Compound  Symmetry  Case  measured  Method  V/N [Å³ per atom]
rhombohedral Ge1 Si7  R3m, #160  +0.8% biaxial strain parallel to (0001)  -  PET-OMat-S (machine-learned potential)  21
monoclinic As2 Au1 Co1 S2  P21, #4  +3% biaxial strain parallel to (010)  -  PBE  18
cubic As4 Mg3 Y2  P-43m, #215  -  -  MACE-MPA-0 (machine-learned potential)  29
rhombohedral Al2 Ga2 In1 P5  R3m, #160  +1.5% biaxial strain parallel to (11-20)  -  PET-MAD-S 1.6 (machine-learned potential)  22
monoclinic C6 Mo1 Si2 Ti3  C2, #5  -1% biaxial strain parallel to (001)  -  SevenNet-0 (machine-learned potential)  12
ZnWO4  F-43m  -  ZnWO4 (P2/c): volume 11.07 Å³/atom (293 K, diffraction)  PBE  26
monoclinic Au1 Cu1 Hf4  C2/m, #12  -3% biaxial strain parallel to (001)  -  PBE  19
B2 DyAl  -  -  -  PET-OMat-S (machine-learned potential)  23
TiCoNi2Si4  Pm  -  -  WC  13
BaSrO2  R-3m  -1.2% biaxial strain in the (11-20) plane  -  AM05  19
tetragonal Ba1 Hf1 O6 Sr1 Ti1  P4/nmm, #129  -  -  r2SCAN  13
cubic C1 Si7  P-43m, #215  -  -  PBE  18
trigonal Mg8 S4 Se3 Te1  P3m1, #156  +0.75% biaxial strain parallel to (0001)  -  PET-OMat-S+D3(BJ) (machine-learned potential)  25
orthorhombic Ge1 Sb1 Sc1 Te4  Cccm, #66  -  -  revPBE  32
BaPb2Ti3O9  Cmmm  -  -  r2SCAN  12
antiperovskite Ca3PbO  Pm-3m, #221  P = 1 GPa  Ca3PbO (Pm-3m) at ambient pressure: volume 22.77 Å³/atom (diffraction)  PW91  23